DFT results

compound & space group & case & functional & remark & V/N [Å³/atom] & measured \\
\hline
Mg2CdIn2SiO8 & Cm & -0.8% biaxial strain in the (001) plane & GGA-PBE & - & 12.3 & - \\
ordered Hf$_{0.25}$Ti$_{0.75}$O$_2$ & P2/m & - & SevenNet-l3i5 (machine-learned potential) & - & 11.2 & - \\
TiMn$_2$NbO$_8$ & Cmmm & - & PET-OMat-S (machine-learned potential) & not the ground state & 11.0 & - \\
copper iron selenide (CuFeSe$_2$) & P$\bar{4}$2m & - & SevenNet-0 (machine-learned potential) & - & 20.8 & CuFeSe2 (P-42c): volume = 21.12 Å³/atom (diffraction) \\
zinc telluride (ZnTe) & F$\bar{4}$3m & under 2 GPa pressure & RPBE & - & 29.4 & ZnTe (F-43m) at ambient pressure: volume = 28.22 Å³/atom (diffraction) \\
KLaHf2O6 & P4/mmm & - & r2SCAN meta-GGA & - & 13.8 & - \\
Na$_2$SrSiS$_4$ & I$\bar{4}$2m & - & GGA-PBEsol & - & 23.0 & - \\
Li$_4$Ag$_2$V$_3$F$_{18}$ & C2/m & - & PBE+U & - & 14.4 & - \\
MAX-phase Mo$_2$GaC & - & (11$\bar{2}$0) in-plane biaxial strain of -1.2% & PET-OMat-S (machine-learned potential) & - & 13.3 & - \\
HfWCoSi$_2$ & I$\bar{4}$m2 & - & PET-OMat-S (machine-learned potential) & - & 15.1 & - \\
NiSeO3F & P21/c & - & PBE+U & - & 12.9 & - \\
MnCoPt3Pd3 & P-4m2 & - & GGA-PBE & - & 14.8 & - \\
ordered Hf$_{0.75}$Zr$_{0.25}$O$_2$ & P$\bar{4}$m2 & - & r²SCAN+SOC & - & 11.1 & - \\
silver chloride (AgCl) & P6$_3$mc & - & MACE-MPA-0+D3(BJ) (machine-learned potential) & - & 26.7 & AgCl (Fm-3m): volume = 21.33 Å³/atom (diffraction) \\
Sr$_2$CrN$_3$ & P$\bar{1}$ & under 3 GPa pressure & GGA-PBEsol & - & 14.8 & Sr2CrN3 (P-1) at ambient pressure: volume = 15.60 Å³/atom (173 K, diffraction) \\
Zr$_2$AgNi & P4/mmm & - & GGA-PBE & - & 18.4 & - \\
4H-zinc sulfide & - & (0001) in-plane biaxial strain of +0.5% & PET-OMat-S+D3(BJ) (machine-learned potential) & - & 19.6 & unstrained ZnS (4-layer polytype, P63mc): volume = 19.81 Å³/atom (diffraction) \\
InB$_5$N$_6$ & P3m1 & - & PBE+D3(BJ) & - & 10.7 & - \\
cubic potassium hexabromostannate & - & - & GGA-PBE & - & 35.5 & - \\
CrTiNbN$_3$ & P$\bar{3}$m1 & P$\bar{3}$m1 atomic arrangement with 33% mixed pairs & PET-OMat-S (machine-learned potential) & - & 9.8 & - \\
LaIn3 & Pm-3m & - & vdW-DF-cx & - & 26.5 & - \\
PbSiCSn & P3m1 & - & MACE-MPA-0 (machine-learned potential) & - & 21.4 & - \\
fluorite-type SrCl2 & Fm-3m & +2% biaxial strain in the (001) plane & GGA-PBEsol & - & 28.3 & unstrained SrCl2 (Fm-3m): volume = 28.23 Å³/atom (diffraction) \\
B$_2$PSb & R3m & - & GGA-PBEsol & - & 14.7 & - \\
BaGa2O4 & Cc & - & GGA-PBEsol & - & 15.7 & - \\
tungsten disilicide (WSi$_2$) & Fddd & - & GGA-PBE & - & 15.8 & WSi2 (I4/mmm): volume = 13.48 Å³/atom (diffraction) \\
SrLa$_2$Co$_2$O$_7$ & Cm & - & PBE+U & - & 13.0 & - \\
ordered Rb$_{0.5}$K$_{0.5}$Cl & P4/mmm & [001] axis strained uniaxially by -0.8% & GGA-PBE & - & 29.9 & - \\
NbOS & Cmmm & - & DFT-LDA & - & 14.9 & - \\
Hf$_2$ZrSiSe$_8$ & Amm2 & under 1 GPa pressure & PBE+D3(BJ) & - & 24.0 & - \\
MoW3 & Fm-3m & -1% biaxial strain in the (001) plane & optB88-vdW & - & 15.8 & - \\
NbNiAl$_2$ & Fm$\bar{3}$m & - & MACE-MPA-0 (machine-learned potential) & - & 14.1 & - \\